{"compound": "monoclinic Ti₆C₃O₂", "space_group": "C2/m", "method": "r²SCAN", "mean atomic volume [Å³/atom]": 11}
{"compound": "HfBi2", "space_group": "P-3m1", "method": "r2SCAN+D4", "mean atomic volume [Å³/atom]": 29}
{"compound": "triclinic Ti₃O(CO₃)₅", "space_group": "P1", "method": "r2SCANh", "mean atomic volume [Å³/atom]": 11}
{"compound": "glaserite-type K₃YV₂O₈", "measured": "volume 16.37 Å³/atom (293 K, diffraction)", "method": "r²SCAN", "mean atomic volume [Å³/atom]": 16}
{"compound": "orthorhombic MgNi₂Bi₄", "space_group": "Cmcm", "method": "r2SCAN+rVV10", "mean atomic volume [Å³/atom]": 24}
{"compound": "trigonal FeCoAl", "space_group": "P3m1", "method": "r²SCAN", "mean atomic volume [Å³/atom]": 12}
{"compound": "cubic LiRh₂Al", "space_group": "Fm-3m", "method": "r²SCAN", "mean atomic volume [Å³/atom]": 13}
{"compound": "MnFe3P2", "space_group": "Pm", "method": "r²SCAN", "mean atomic volume [Å³/atom]": 11}